Computed values

PET-MAD-S 1.6 (machine-learned potential) run on cubic InN, -2.4% biaxial strain in the (001) plane, other dimensions held finished: softest optical mode frequency at q = 0 (negative if unstable) = 489.5 cm⁻¹
PBEsol run on AlGa2N3 (Imm2), +1% biaxial strain in the (001) plane finished: softest optical mode frequency at q = 0 (negative if unstable) = 176.1 cm⁻¹, average high-frequency dielectric constant = 5.479, long-wavelength refractive index n∞ averaged over polarisation directions = 2.341
PBE run on HfZrMo2N4 (P-6m2), -1% biaxial strain in the (0001) plane finished: DOS within ~0.4 eV of EF = 0.276 states/eV per atom, elastic strain energy = 4.023 meV atom⁻¹, mean biaxial stress (tension positive) = -5.949 GPa
r2SCAN run on trigonal NbW3AlN5 (P3m1, no. 156) finished: DOS within ~0.2 eV of EF = 0.390 states/eV per atom
LDA run on Ca3PVO7 (I4mm) (remark: doubtful: it includes the strain energy of another functional's geometry) finished: formation enthalpy = -2.81 eV per atom
PBE+D4 run on cubic double perovskite Sr2AlSbO6, +0.75% uniaxial strain along [110] finished: atomic volume = 12.2 A^3/atom
LDA run on trigonal TaWS3Se (P3m1, no. 156), -2% biaxial strain in the (0001) plane finished: calculated band gap Eg = 0.00 eV
PBEsol run on trigonal KAlMo2O8 (P-3m1, no. 164), at 4.5 GPa (remark: without LO-TO splitting) finished: top zone-centre optical mode = 1032 cm⁻¹ [measured: KAlMo2O8 (P-3m1) at ambient pressure: highest zone-centre phonon = 1003 cm⁻¹ (powder, 295 K, Raman spectroscopy)]
SevenNet-0 (machine-learned potential) run on orthorhombic InGa2As3 (Imm2, no. 44) (remark: without LO-TO splitting) finished: top zone-centre optical mode = 215 cm⁻¹
HSE06 run on tetragonal ordered Ge0.25Si0.75 (P-4m2, no. 115), +1.2% biaxial strain in the (100) plane finished: calculated band gap Eg = 0.87 eV
r²SCAN+D3(BJ) run on SnO (Cmce), started as Cmc21 finished: calculated min. direct gap = 2.091 eV [measured: SnO (P4/nmm): smallest direct gap = 2.27 eV]
optB88-vdW run on monoclinic ordered GeSe0.8Te0.2 (C2/m, no. 12), at 1 GPa (remark: doubtful: the gap is so narrow that the bands may be crossed or inverted) finished: calculated min. direct gap = 0.088 eV
PBE run on orthorhombic CuRhAl (Pmmm, no. 47) finished: atomic volume = 16.4 A^3/atom
GFN1-xTB (tight binding) run on cubic Ti5SiN8 (F-43m, no. 216), -1% biaxial strain in the (001) plane finished: elastic strain energy = 1.621 meV atom⁻¹, mean biaxial stress (tension positive) = -2.879 GPa
r2SCAN run on NaFeO2 (C2/m), +1% biaxial strain in the (001) plane finished: magnetic moment per atom = 0.00 μB/atom [measured: unstrained NaFeO2 (R-3m): saturation moment per atom = 1.25 μB (in a saturating field, pulsed-field magnetization to 25 T)]
HSE06@PBE run on trigonal CdZn2S3 (P3m1, no. 156) finished: calculated band gap Eg = 2.55 eV